When CuInS2 (No. 156) is calculated with r2SCAN, the volume is 21.3 Å³/atom. Experiment gives CuInS2 (I-42d) a volume of 21.04 Å³/atom (diffraction).
When Ga4Hf2Ta3 (No. 14) is calculated with r2SCAN, the mean Bader basin volume (Hf) is 15.5 Å³, the mean Bader basin volume (Ta) is 17.1 Å³ and the mean Bader basin volume (Ga) is 18.6 Å³.
We ran r2SCAN on CrLiO4Rb (No. 159) and found that its r2SCAN gap without the coupling is 3.27 eV.
We ran r2SCAN on OSnTi3 (No. 63) and found that its electrons per atom (filled shells, Ti 3d) is 2.9, its band centre from the Fermi level (filled shells, Ti 3d) is -1.89 eV, its electrons per atom (filled shells, Sn 5s) is 1.3, its band centre from the Fermi level (filled shells, Sn 5s) is -8.55 eV, its electrons per atom (filled shells, Sn 5p) is 3.1 and its band centre from the Fermi level (filled shells, Sn 5p) is -3.46 eV.
When ordered Rb0.5K0.5AuS (No. 38) is calculated with HSE06, the theoretical least direct gap is 3.18 eV, the theoretical band gap with spin-orbit coupling is 2.76 eV and the theoretical least direct gap with spin-orbit coupling is 3.03 eV.
We ran r²SCAN+rVV10 on Cs2TeSe8 (P-1) and found that its theoretical band gap is 0.17 eV.
When IrPS (P21/c) is calculated with r2SCAN, the formation energy is -0.84 eV/atom.
We ran r2SCAN on Sr2ZnIn3 (Pmm2) and found that its colour CIELAB (L*) is 81, its colour CIELAB (a*) is 6, its colour CIELAB (b*) is 16 and its colour CIELAB (C*) is 17.
When Bi2Ca3PdSn3 (No. 189) is calculated with r²SCAN+rVV10, the volume is 27.4 Å³/atom.
We ran r2SCAN on Ca2P2PtRh (No. 26) and found that its elastic constant (C44) is 42.2 GPa, its elastic constant (C55) is 39.4 GPa and its elastic constant (C66) is 28.6 GPa.
We ran r²SCAN+rVV10 on BaBi2CaZn (No. 36) and found that its nearest neighbours (Zn–Bi) is 2.82 Å, its nearest neighbours (Ca–Bi) is 3.21 Å and its nearest neighbours (Ba–Bi) is 3.51 Å.
We ran r²SCAN+rVV10 on La6AsSe3S2 (C2/m) and found that its mean Bader basin volume (La) is 23.1 Å³, its mean Bader basin volume (As) is 33.3 Å³, its mean Bader basin volume (Se) is 33.0 Å³ and its mean Bader basin volume (S) is 28.6 Å³.
When La2Pd3 (No. 64) is calculated with r2SCAN, the permittivity at 633 nm (ε1) is 1.0 and the permittivity at 633 nm (ε2) is 18.
When BiPd7Sb2 (No. 139) is calculated with r2SCAN, the mean interband ε2 from 800 to 2500 nm is 49.
We ran r2SCAN on In2Pt3RhY2 (No. 156) and found that its field gradient Vzz (Rh) is -7.94 ×10²¹ V/m² and its field gradient's asymmetry (Rh) is 0.00.
We ran r2SCAN on B2CS (No. 122) and found that its mean Bader basin volume (B) is 3.0 Å³, its mean Bader basin volume (C) is 12.8 Å³ and its mean Bader basin volume (S) is 16.6 Å³.